When Cr2AgTe4 (space group Fd-3m) (+1% biaxial strain in the (001) plane) is calculated with vdW-DF-cx, the magnetization M is 0.78 μ_B/atom.
We ran LDA on orthorhombic MnCoF2Cl2 (space group Cmmm, orthorhombic) and found that its magnetization M is 0.33 μ_B/atom.
We ran AM05+U on NiO (space group R-3m) and found that its magnetization M is 0.00 μ_B/atom.
When a sheet of CrFeBr6 (+1.6% biaxial strain in its plane) is calculated with rSCAN (remark: not the ground state), the magnetization M is 1.00 μ_B/atom.
When monoclinic K2Fe2Ta4O13 (space group C2/m, monoclinic) is calculated with r2SCAN, the magnetization M is 0.38 μ_B/atom.
When orthorhombic Y5Co4Si6 (space group Immm, orthorhombic) is calculated with PBE, the magnetization M is 0.00 μ_B/atom.
When rhombohedral Ba3MnPtO6 (space group R-3c, rhombohedral) is calculated with PBE+U, the magnetization M is 0.46 μ_B/atom.
When cubic perovskite BaRuO3 (space group Pm-3m) (on the lattice of BaFeO3) is calculated with r2SCAN (remark: doubtful), the magnetization M is 0.42 μ_B/atom. Experiment gives unstrained BaRuO3 (3C cubic perovskite, Pm-3m) a saturation moment per atom of 0.16 μB.
When Cs2FeNiF6 (space group R3m) is calculated with PBE+U, the magnetization M is 0.20 μ_B/atom.
We ran PBEsol on tetragonal ordered CeTe0.5S0.5 (space group P4/mmm, tetragonal) ((100) biaxial strain, ε = +0.5%) (remark: doubtful) and found that its magnetization M is 0.33 μ_B/atom.
When hexagonal MoCo (space group P-6m2, hexagonal) (with the lattice vectors of MoRu) is calculated with PBE, the magnetization M is 0.46 μ_B/atom.
When hexagonal CoPdSi (space group P-62m, hexagonal) (opposite spins on successive (0001) layers) is calculated with PBEsol, the magnetization M is 0.00 μ_B/atom.